{"compound": "cubic antiperovskite Sr3SnO", "method": "HSE06", "formation energy per atom [eV per atom]": -1.58}
{"compound": "LaLu3Al4O12", "space_group": "Im-3m, cubic", "method": "r²SCAN", "formation energy per atom [eV per atom]": -3.45}
{"compound": "MgHg3SeTe3", "space_group": "Pmm2, orthorhombic", "method": "HSE06", "remark": "doubtful: it includes the strain energy of another functional's geometry", "formation energy per atom [eV per atom]": -0.50}
{"compound": "Sr2CaAu2", "space_group": "P4/mbm", "method": "MS-PBEl", "remark": "doubtful: it includes the strain energy of another functional's geometry", "formation energy per atom [eV per atom]": -0.63}
{"compound": "HfZr2Ti2N5", "space_group": "Immm, orthorhombic", "method": "r2SCAN+SOC", "remark": "doubtful: it includes the strain energy of another functional's geometry", "formation energy per atom [eV per atom]": -1.89}
{"compound": "TiMo3", "space_group": "Fm-3m", "method": "r2SCAN+SOC", "formation energy per atom [eV per atom]": -0.11}
{"compound": "HfTa5Ag2", "space_group": "P-4m2, tetragonal", "method": "r²SCAN", "formation energy per atom [eV per atom]": 0.23}
{"compound": "Zr4Au4AlGa3", "space_group": "P-43m, cubic", "method": "r2SCAN+D3(BJ)-ATM", "formation energy per atom [eV per atom]": -0.65}
{"compound": "SRO", "space_group": "R-3m, rhombohedral", "method": "LDA", "remark": "doubtful: it includes the strain energy of another functional's geometry", "formation energy per atom [eV per atom]": -2.32}
{"compound": "HfCuGe2", "space_group": "P4/nmm, tetragonal", "method": "LDA", "remark": "doubtful: it includes the strain energy of another functional's geometry", "formation energy per atom [eV per atom]": -0.48}
{"compound": "SnGe", "space_group": "C2/m, monoclinic", "method": "PET-OMAD-S (machine-learned potential)", "formation energy per atom [eV per atom]": 0.03}
{"compound": "thorium titanate", "space_group": "C2/m, monoclinic", "method": "r²SCAN", "formation energy per atom [eV per atom]": -3.62, "expt.": "formation enthalpy -3097 kJ/mol (298 K, oxide melt drop solution calorimetry)"}